First-principles data

Crystal  Space group  Method  K_0 [GPa]  lab value
MnP-type NiSi  Pnma  PET-MAD, Reuss's bound at 300 K, on a structure that the potential relaxed and DFT didn't  158  bulk modulus 165 GPa (powder, 300 K, synchrotron X-ray diffraction in a diamond anvil cell)
rock-salt NaBr  Fm-3m  PBE0  20  bulk modulus 19.6 GPa (single crystal, 298 K, from single-crystal elastic constants)
beryllium telluride  F-43m  rVV10  56  bulk modulus 66.8 GPa
LiH  Fm-3m  HSE06+D3  43  bulk modulus 33.6 GPa (polycrystal, 298 K, isothermal, 7Li isotope, Murnaghan fit, static compression)